Simulation summary

As4B3In (R3m) (under 10 GPa) was studied in DFT (r2SCAN), where its lattice parameter along the a axis equals 3.240 angstrom, its lattice parameter c equals 40.15 angstrom, its volumetric mass density equals 6.098 g/cm^3 and its mean nearest-neighbour distance equals 2.085 angstrom.
Ge2Hf (Cmcm) was studied in DFT (r2SCAN), where its lattice parameter along the a axis equals 3.786 angstrom, its lattice parameter b equals 15.04 angstrom, its lattice parameter c equals 3.752 angstrom, its volumetric mass density equals 10.07 g/cm^3 and its mean nearest-neighbour distance equals 2.669 angstrom. As measured, it has a = 3.793 Å (polycrystal, powder X-ray diffraction, on the paper's own axes).
Within DFT-PBEsol, GaN2Sc (R-3m) is found to have a lattice parameter along the a axis of 3.106 angstrom, a lattice parameter c of 14.76 angstrom, a volumetric mass density of 5.765 g/cm^3 and a mean nearest-neighbour distance of 2.162 angstrom.
Na2ClBr (P-4m2) was studied in hybrid DFT (HSE06), where its lattice parameter along the a axis equals 4.536 angstrom, its lattice parameter c equals 6.359 angstrom, its volumetric mass density equals 2.048 g/cm^3, its mean nearest-neighbour distance equals 2.740 angstrom and its Na–neighbour distance averaged over the 4 closest atoms equals 2.771 angstrom.
Within DFT-PBEsol, Ba2SrRuO6 (I4/m) (remark: not the ground state) is found to have a lattice parameter along the a axis of 5.934 angstrom, a lattice parameter c of 8.606 angstrom, a volumetric mass density of 6.129 g/cm^3 and a mean nearest-neighbour distance of 2.121 angstrom.
Within DFT (r2SCAN), Mg2SSe (P-4m2) (ε_[001] = +1.2%, uniaxial) is found to have a lattice parameter along the a axis of 4.080 angstrom, a lattice parameter c of 5.856 angstrom, a volumetric mass density of 2.719 g/cm^3, a mean nearest-neighbour distance of 2.490 angstrom, a min. S–1NN distance of 2.469 angstrom and a distance from S to its farthest first-shell neighbor of 2.469 angstrom.
Hf2ZrTi3N6 (C2/m) (+1.6% uniaxial strain along [100]) was studied in DFT (r2SCAN), where its lattice parameter along the a axis equals 5.498 angstrom, its lattice parameter b equals 9.342 angstrom, its lattice parameter c equals 5.344 angstrom, its volumetric mass density equals 8.697 g/cm^3, its mean nearest-neighbour distance equals 2.176 angstrom and its min. Hf–1NN distance equals 2.224 angstrom.
Within DFT (r2SCAN), MgZnO2 (P-4m2) is found to have a lattice parameter along the a axis of 3.230 angstrom, a lattice parameter c of 9.077 angstrom, a volumetric mass density of 4.269 g/cm^3, a mean nearest-neighbour distance of 1.969 angstrom, a min. O–1NN distance of 1.961 angstrom and a distance from O to its farthest first-shell neighbor of 1.981 angstrom.
Zr4CN (Cmmm) (-1% biaxial strain in the (010) plane) was studied in DFT (r2SCAN), where its lattice parameter along the a axis equals 7.624 angstrom, its lattice parameter b equals 7.774 angstrom, its lattice parameter c equals 3.323 angstrom, its volumetric mass density equals 6.593 g/cm^3, its mean nearest-neighbour distance equals 2.276 angstrom and its min. Zr–1NN distance equals 2.263 angstrom.
AsIr2SbSe2 (P21) was studied in DFT (r2SCAN), where its lattice parameter along the a axis equals 6.106 angstrom, its lattice parameter b equals 6.106 angstrom, its lattice parameter c equals 6.114 angstrom, its volumetric mass density equals 10.77 g/cm^3, its mean nearest-neighbour distance equals 2.507 angstrom and its cell angle beta (conventional cell) equals 91.23 °.
Within DFT (r2SCAN), Si7Sn (I-42m) (biaxial ε∥ = -1%, (001) plane) is found to have a lattice parameter along the a axis of 5.521 angstrom, a lattice parameter c of 11.22 angstrom, a volumetric mass density of 3.062 g/cm^3, a mean nearest-neighbour distance of 2.373 angstrom, a min. Sn–1NN distance of 2.550 angstrom and a distance from Sn to its farthest first-shell neighbor of 2.550 angstrom.
Hf3TiO8 (C2/m) was studied in DFT (r2SCAN), where its lattice parameter along the a axis equals 9.526 angstrom, its lattice parameter b equals 6.319 angstrom, its lattice parameter c equals 4.787 angstrom, its volumetric mass density equals 8.199 g/cm^3, its mean nearest-neighbour distance equals 2.015 angstrom and its cell angle beta (conventional cell) equals 90.08 °.